Calculated properties

r2SCAN run on Ge1 Ir1 (space group P63mc, hexagonal) finished: average volume per atom = 20.7 A^3/atom; vs expt.: Ge1 Ir1 (Pnma): volume = 15.37 Å³/atom (diffraction)